Simulation summary

- HoRh in #221: PBE+D3 lattice constant a 3.367 Å; vs lab value: a = 3.387 Å (CsCl type)
- Mn3Al2Si3O12 in #230: PBE lattice constant a 11.728 Å; vs lab value: a = 11.57 Å (cubic)
- karrooite (MgTi2O5): r2SCAN lattice constant a 3.736 Å, lattice constant b 9.741 Å, lattice constant c 10.039 Å; vs lab value: a = 3.739, b = 9.719, c = 10.016 Å (powder XRD, on the paper's own axes)
- Ni3(BO3)2 in #58: r2SCAN0 lattice constant a 4.442 Å, lattice constant b 5.374 Å, lattice constant c 8.263 Å; vs lab value: a = 4.459, b = 5.396, c = 8.297 Å (diffraction, on the paper's own axes)
- M'-type YTaO4: r2SCAN+rVV10 lattice constant a 5.105 Å, lattice constant b 5.427 Å, lattice constant c 5.293 Å, cell angle β 96.45 degrees; vs lab value: a = 5.109, c = 5.296 Å (powder, synchrotron X-ray diffraction, on the paper's own axes)
- CrB-type ScSi: RPBE lattice constant a 4.030 Å, lattice constant b 9.987 Å, lattice constant c 3.694 Å; vs lab value: a = 3.988, b = 9.882, c = 3.659 Å (powder, experimental cell quoted from ICSD 42946, on the paper's own axes)
- 1T-ZrSe2 in P-3m1: rev-vdW-DF2 lattice constant a 3.765 Å, lattice constant c 6.145 Å; vs lab value: a = 3.79, c = 6.18 Å (CdI2 type)
- HfAu2 in I4/mmm: BEEF-vdW lattice constant a 3.586 Å, lattice constant c 8.879 Å; vs lab value: a = 3.52 Å (MoSi2 type)
- ErSi in Cmcm: SCAN lattice constant a 4.203 Å, lattice constant b 10.350 Å, lattice constant c 3.772 Å; vs lab value: a = 4.19, b = 10.35, c = 3.78 Å (diffraction, on the paper's own axes)
- stannite Cu2CdSnSe4 in #121: revPBE+D3 lattice constant a 5.807 Å, lattice constant c 11.353 Å; vs lab value: a = 5.81 Å
- GaSb: LDA lattice constant a 6.049 Å; vs lab value: a = 6.094 Å (300 K)
- B1 CaSe: r2SCANh lattice constant a 5.935 Å; vs lab value: a = 5.91 Å (rocksalt)
- PbB4O7 in #31: PBE0 lattice constant a 10.861 Å, lattice constant b 4.455 Å, lattice constant c 4.244 Å; vs lab value: a = 10.86, b = 4.463, c = 4.251 Å (293 K, diffraction, on the paper's own axes)
- LiNbO3-type LiTaO3: PBE lattice constant a 5.194 Å, lattice constant c 13.924 Å; vs lab value: a = 5.148, c = 13.767 Å (single crystal, single-crystal XRD)
- antifluorite Mg2Ge in Fm-3m: MS2 lattice constant a 6.349 Å; vs lab value: a = 6.381 Å (CaF2 type, powder X-ray diffraction)
- trigonal CsNO3: HSEsol lattice constant a 10.801 Å, lattice constant c 7.648 Å; vs lab value: a = 10.95, c = 7.8 Å (diffraction)
- Ba2B10O17 in P-1: optB88-vdW lattice constant a 6.737 Å, lattice constant b 9.857 Å, lattice constant c 10.022 Å, cell angle α 77.11 degrees, cell angle β 83.29 degrees, cell angle γ 73.58 degrees
- CaNb2O6 in #60: vdW-DF2 lattice constant a 15.218 Å, lattice constant b 6.002 Å, lattice constant c 5.317 Å; vs lab value: a = 14.94, b = 5.73, c = 5.22 Å (single crystal, single-crystal X-ray photographs, on the paper's own axes)
- diopside (CaMgSi2O6): r2SCAN+D3 lattice constant a 9.718 Å, lattice constant b 8.859 Å, lattice constant c 5.236 Å, cell angle β 105.78 degrees; vs lab value: a = 9.743, b = 8.923, c = 5.251 Å (on the paper's own axes)
- CeRh3 in Pm-3m: r2SCANh lattice constant a 4.016 Å; vs lab value: a = 4.012 Å (Cu3Au type)
- LiAlO2 in P41212: r2SCAN+rVV10 lattice constant a 5.144 Å, lattice constant c 6.232 Å; vs lab value: a = 5.169, c = 6.268 Å (γ, tetragonal)
- cubic perovskite RbCaF3: r2SCAN+rVV10 lattice constant a 4.426 Å; vs lab value: a = 4.452 Å
- stibnite Sb2S3: HSE06 lattice constant a 12.036 Å, lattice constant b 3.824 Å, lattice constant c 11.361 Å; vs lab value: a = 11.292, b = 3.828, c = 11.205 Å (128 K, diffraction, on the paper's own axes)
- Rb3Nb2AsSe11 in #9: r2SCAN+D4 lattice constant a 15.172 Å, lattice constant b 13.352 Å, lattice constant c 10.090 Å, cell angle β 99.74 degrees